tetragonal GeO2; r²SCAN+D3(BJ)-ATM (remark: without LO-TO splitting); top optical phonon: 861 cm-1; vs experiment: highest zone-centre phonon = 873 cm⁻¹ (rutile-type, 300 K, micro-Raman spectroscopy)
hexagonal LaBr3; PET-MAD-S 1.6 (machine-learned potential) (remark: without LO-TO splitting); top optical phonon: 159 cm-1
half-Heusler YNiBi; BLYP (remark: without LO-TO splitting); top optical phonon: 155 cm-1
orthorhombic LiInOTe in #25, -2.25% biaxial strain in the (001) plane; PBE (remark: without LO-TO splitting); top optical phonon: 403 cm-1